Computed values

Task: estimate the PBEsol result for YCrNi6 (space group P4/mmm).
Answer: DOS within ~0.2 eV of E_F 0.769 states/eV per atom, degree of spin polarisation around E_F 78.81 %, largest local spin magnetic moment μ_spin 1.557 Bohr magnetons, M_orb for the most magnetic atomic species 0.002 Bohr magnetons, Hill shear modulus 77.99 GPa and Hill-averaged Young's modulus 203.3 GPa

Task: estimate the mTASK result for AgIn2Bi (space group R3m).
Answer: DOS within ~0.2 eV of E_F 0.305 states/eV per atom and average v_F 11.62 10⁵ m/s

Q: What does LDA give for Nb2Pt (space group P4/nmm)?
A: The DOS within ~0.2 eV of E_F is 0.847 states/eV per atom.

Q: What does LDA give for LiBi (space group R-3m)?
A: The DOS within ~0.2 eV of E_F is 0.369 states/eV per atom and the average v_F is 9.773 10⁵ m/s.

Q: What does SG4 give for Cr2Hf2C3 (space group R3m)?
A: The DOS within ~0.2 eV of E_F is 0.316 states/eV per atom.

Q: What does r2SCAN give for AlCo3Ag (space group R3m)?
A: The DOS within ~0.2 eV of E_F is 0.554 states/eV per atom, the degree of spin polarisation around E_F is -48.64 % and the largest local spin magnetic moment μ_spin is 1.956 Bohr magnetons.

Task: estimate the r2SCAN result for Co2OS (space group Pmmn) (remark: doubtful: a missing or small moment may come from starting with too little spin, or none).
Answer: DOS within ~0.2 eV of E_F 0.585 states/eV per atom

Q: What does optPBE-vdW give for NbMo2Se2Te4 (space group P3m1)?
A: The DOS within ~0.2 eV of E_F is 0.586 states/eV per atom.

Task: estimate the mBEEF result for Fe5Co2 (space group C2/m) (+3% uniaxial strain along [010]).
Answer: DOS within ~0.2 eV of E_F 0.398 states/eV per atom, degree of spin polarisation around E_F -30.50 % and largest local spin magnetic moment μ_spin 2.711 Bohr magnetons

Q: What does r2SCAN give for TiV2Cu (space group P4mm) (lattice fixed to that of TiNb2Cu)?
A: The DOS within ~0.2 eV of E_F is 1.366 states/eV per atom and the average v_F is 2.057 10⁵ m/s.

Q: What does revTPSS give for Ag4Al3 (space group I4mm) (remark: doubtful)?
A: The DOS within ~0.2 eV of E_F is 0.396 states/eV per atom.

Q: What does r2SCAN+rVV10 give for tin ditelluride (space group P63mc) (ε_[0001] = +1.5%, uniaxial)?
A: The DOS within ~0.2 eV of E_F is 0.354 states/eV per atom.

Q: What does GAM give for Ti3Fe4 (space group I4/mmm) (remark: doubtful)?
A: The DOS within ~0.2 eV of E_F is 1.032 states/eV per atom, the degree of spin polarisation around E_F is -41.42 % and the largest local spin magnetic moment μ_spin is 2.366 Bohr magnetons.

Q: What does r2SCAN+rVV10 give for MnNiSeS (space group Pmm2) (ε_[010] = +2%, uniaxial)?
A: The DOS within ~0.2 eV of E_F is 0.501 states/eV per atom, the average v_F is 3.297 10⁵ m/s, the ΔE vs. the undeformed cell is 2.864 meV atom⁻¹ and the uniaxial stress σ (positive in tension) is 2.774 GPa.

Task: estimate the PBEsol result for Pd2NiSi4 (space group C2/m) (ε_[100] = +1.6%, uniaxial) (remark: doubtful: it relaxed to a cell whose proportions differ from the given one's by over 8%).
Answer: DOS within ~0.2 eV of E_F 0.335 states/eV per atom, ΔE vs. the undeformed cell 0.917 meV atom⁻¹ and uniaxial stress σ (positive in tension) 1.166 GPa

Q: What does PBEsol+SOC give for Fe2AlB2 MAB phase?
A: The DOS within ~0.2 eV of E_F is 0.508 states/eV per atom, the largest local spin magnetic moment μ_spin is 1.207 Bohr magnetons and the max. abs. orbital moment on a single atom is 0.005 Bohr magnetons.
As measured, Fe2AlB2 (Cmmm) has an ordered moment of 1.22 μB (for Fe, 5 K, SQUID saturation magnetization per Fe atom).

Task: estimate the PBEsol result for Hg3PdGa2Al3 (space group P-62m) (lattice fixed to that of Mg3PdGa2Al3).
Answer: DOS within ~0.2 eV of E_F 0.361 states/eV per atom, elastic tensor component C11 111.1 GPa, elastic tensor component C12 113.1 GPa, elastic tensor component C13 91.56 GPa, elastic tensor component C33 109.0 GPa and elastic tensor component C44 -5.00 GPa

Task: estimate the r2SCAN result for Rh8Cu (space group I4/mmm).
Answer: DOS within ~0.2 eV of E_F 1.646 states/eV per atom, Hill shear modulus 126.7 GPa, Hill-averaged Young's modulus 327.5 GPa, elastic tensor component C11 448.8 GPa, elastic tensor component C12 142.2 GPa and elastic tensor component C13 197.4 GPa

Task: estimate the PBEsol+SOC result for Ru7Co (space group Fm-3m).
Answer: DOS within ~0.2 eV of E_F 1.079 states/eV per atom

Task: estimate the HSE06 result for RuAl5 (space group P4/mmm) (remark: doubtful).
Answer: DOS within ~0.2 eV of E_F 0.219 states/eV per atom

Q: What does HSE06 give for Mn2AlB2 MAB phase (space group Cmmm) (+2.4% biaxial strain in the (001) plane) (remark: doubtful: the run may have ended in a false, metastable or unconverged electronic or spin state)?
A: The DOS within ~0.2 eV of E_F is 0.131 states/eV per atom, the degree of spin polarisation around E_F is 62.31 %, the largest local spin magnetic moment μ_spin is 0.639 Bohr magnetons, the ΔE vs. the undeformed cell is 18.52 meV atom⁻¹ and the ⟨σ_∥⟩ (tension positive) is 13.39 GPa.
In experiments on unstrained Mn2AlB2 (Cmmm), the ordered moment is 0.71 μB (for Mn, at 1.6 K, by neutron diffraction).

Q: What does PBEsol give for Fe6AlSn (space group P4/mmm)?
A: The DOS within ~0.2 eV of E_F is 0.824 states/eV per atom, the degree of spin polarisation around E_F is -37.47 %, the largest local spin magnetic moment μ_spin is 2.552 Bohr magnetons, the E_MCA (positive: easy axis, negative: easy plane) is -0.016 meV atom⁻¹, the uniaxial magnetocrystalline anisotropy constant K_u (positive for easy axis) is -0.214 MJ/m³ and the M_orb for the most magnetic atomic species is 0.054 Bohr magnetons.

Q: What does r2SCAN give for Ca4Se3 (space group R-3m) (+1% biaxial strain parallel to (11-20))?
A: The DOS within ~0.2 eV of E_F is 0.141 states/eV per atom, the ΔE vs. the undeformed cell is 1.403 meV atom⁻¹ and the ⟨σ_∥⟩ (tension positive) is 0.832 GPa.

Q: What does LDA give for LaMnGe (space group P4/nmm) (+2% uniaxial strain along [001])?
A: The DOS within ~0.2 eV of E_F is 1.031 states/eV per atom, the degree of spin polarisation around E_F is -58.78 %, the largest local spin magnetic moment μ_spin is 1.629 Bohr magnetons, the E_MCA (positive: easy axis, negative: easy plane) is 0.223 meV atom⁻¹, the uniaxial magnetocrystalline anisotropy constant K_u (positive for easy axis) is 1.803 MJ/m³ and the M_orb for the most magnetic atomic species is 0.021 Bohr magnetons.
In experiments on unstrained LaMnGe (P4/nmm), the ordered moment is 2.41 μB (for Mn, 280 K, neutron powder diffraction).

Task: estimate the PBEsol result for NbMn3Te4 (space group P-43m) (remark: doubtful).
Answer: DOS within ~0.2 eV of E_F 0.809 states/eV per atom

Q: What does r2SCAN give for Al5N3PSb (space group R3m) (lattice fixed to that of Al5N3PAs)?
A: The DOS within ~0.2 eV of E_F is 0.158 states/eV per atom.

Task: estimate the PBEsol result for BaHfAs2 (space group P63/mmc).
Answer: DOS within ~0.2 eV of E_F 0.198 states/eV per atom

Q: What does WC give for CuSb2PtO6 (space group R3)?
A: The DOS within ~0.2 eV of E_F is 0.514 states/eV per atom.

Q: What does r2SCAN give for Cd3SbCl3 (space group Pm-3m)?
A: The DOS within ~0.2 eV of E_F is 0.056 states/eV per atom, the Hill shear modulus is 22.13 GPa, the Hill-averaged Young's modulus is 58.04 GPa, the elastic tensor component C11 is 96.45 GPa, the elastic tensor component C12 is 28.75 GPa and the elastic tensor component C44 is 16.54 GPa.

Q: What does HSE06 give for PbZnSe2 (space group P4/mmm)?
A: The DOS within ~0.2 eV of E_F is 0.262 states/eV per atom.

Task: estimate the LDA result for Pt2PbSi2 (space group P63/mmc).
Answer: DOS within ~0.2 eV of E_F 0.357 states/eV per atom

Task: estimate the r2SCAN result for YSc2S3 (space group P-3m1) (ε_[11-20] = -1%, uniaxial).
Answer: DOS within ~0.2 eV of E_F 0.480 states/eV per atom, ΔE vs. the undeformed cell 0.673 meV atom⁻¹ and uniaxial stress σ (positive in tension) -1.087 GPa